Calculated properties

1. cubic antiperovskite MgNi3C: r2SCAN+D3 a-axis length 3.765 Å [experiment: a = 3.811 Å (cubic antiperovskite)]
2. Tl2TeI6 (P2_1/c, No. 14): BLYP (remark: it relaxed far from the starting structure) a-axis length 8.538 Å, unit cell dimension b 9.273 Å, c 15.722 Å, lattice angle β 121.54 deg [experiment: a = 7.765, b = 8.174, c = 13.756 Å (X-ray powder diffraction, on the paper's own axes)]
3. antifluorite lithium sulphide (Fm-3m, No. 225): r2SCAN a-axis length 5.691 Å [experiment: a = 5.71 Å (fluorite, X-ray diffraction)]
4. Ti2AlC MAX phase: vdW-DF3-opt2 a-axis length 3.052 Å, c 13.645 Å [experiment: a = 3.04, c = 13.6 Å (powder, XRD)]
5. cubic lithium iodide: PBE+D3 a-axis length 5.862 Å [experiment: a = 6.04 Å]
6. B1 potassium hydride: PBEsol a-axis length 5.601 Å [experiment: a = 5.71 Å (rock salt)]
7. Ni3Sn-type lanthanum trialuminide (P6_3/mmc, No. 194): PBE a-axis length 6.703 Å, c 4.601 Å [experiment: a = 6.667, c = 4.616 Å (hexagonal, precipitate in Ti alloy)]
8. Zn2Mo3O8 (P6_3mc, No. 186): r2SCAN+rVV10 a-axis length 5.749 Å, c 9.878 Å [experiment: a = 5.784, c = 9.9 Å (293 K, diffraction)]
9. anosovite-type tantalum(V) nitride: HSE06+D3 a-axis length 3.848 Å, unit cell dimension b 10.178 Å, c 10.202 Å [experiment: a = 3.893, b = 10.264, c = 10.264 Å (diffraction, on the paper's own axes)]
10. YCu2 (Imma, No. 74): MS2 a-axis length 4.252 Å, unit cell dimension b 6.814 Å, c 7.220 Å [experiment: a = 4.308, b = 6.891, c = 7.303 Å (diffraction, on the paper's own axes)]
11. double perovskite tricalcium tungstate: PBE+D3 a-axis length 5.526 Å, unit cell dimension b 5.815 Å, c 9.700 Å, lattice angle β 124.47 deg [experiment: a = 5.54, b = 5.79 Å (powder XRD, on the paper's own axes)]
12. ferric selenite (Fe2(SeO3)3) (P6_3/m, No. 176): optB88-vdW a-axis length 7.876 Å, c 7.404 Å [experiment: a = 7.872, c = 7.326 Å (single crystal, single-crystal X-ray diffraction)]
13. Ba2B10O17 (P-1): rev-vdW-DF2 a-axis length 6.734 Å, unit cell dimension b 9.851 Å, c 10.033 Å, angle between the b and c axes 76.97 deg, lattice angle β 83.17 deg, γ 73.45 deg
14. BaV2O6·H2O (P2_12_12_1, No. 19): B3LYP (remark: it relaxed far from the starting structure) a-axis length 7.471 Å, unit cell dimension b 9.103 Å, c 10.422 Å
15. zircon-type LuVO4 (I41/amd): r2SCAN a-axis length 7.036 Å, c 6.218 Å [experiment: a = 7.023, c = 6.231 Å (zircon, 298 K, powder XRD Rietveld)]
16. fluorite terbium dioxide, 4f electrons treated as valence: LDA a-axis length 5.198 Å [experiment: a = 5.22 Å (diffraction)]
17. BaFeF4 (Cmc2_1, No. 36): B3LYP a-axis length 4.297 Å, unit cell dimension b 15.175 Å, c 5.887 Å [experiment: a = 4.24 Å (on the paper's own axes)]
18. magnetoplumbite-type barium ferrite: r2SCAN+rVV10 a-axis length 5.858 Å, c 23.027 Å [experiment: a = 5.865, c = 23.099 Å (diffraction)]
19. Zn2MoO4(SeO3) (P2_1, No. 4): PBEsol a-axis length 5.133 Å, unit cell dimension b 8.373 Å, c 7.219 Å, lattice angle β 99.48 deg
20. monoclinic germanium phosphide: r2SCAN0 a-axis length 16.596 Å, unit cell dimension b 3.604 Å, c 9.696 Å, lattice angle β 108.23 deg [experiment: a = 15.14, b = 3.638, c = 9.19 Å (on the paper's own axes)]
21. ottemannite tin sesquisulfide: vdW-DF3-opt2 a-axis length 8.833 Å, unit cell dimension b 3.798 Å, c 13.962 Å [experiment: a = 8.878, b = 3.751, c = 14.02 Å (diffraction, on the paper's own axes)]
22. β-manganese(II) sulfide (F-43m, No. 216): BLYP a-axis length 5.582 Å [experiment: a = 5.6 Å (zincblende, 298 K, red form)]
23. Na2Ti2As2O (I4/mmm, No. 139): revPBE a-axis length 4.105 Å, c 15.592 Å [experiment: a = 4.081, c = 15.331 Å (anti-K2NiF4 type, 310 K, powder neutron diffraction)]
24. cubic zirconium tungstate (P2_13, No. 198): PBE a-axis length 9.287 Å [experiment: a = 9.18 Å (cubic, 2 K, high-resolution powder diffraction)]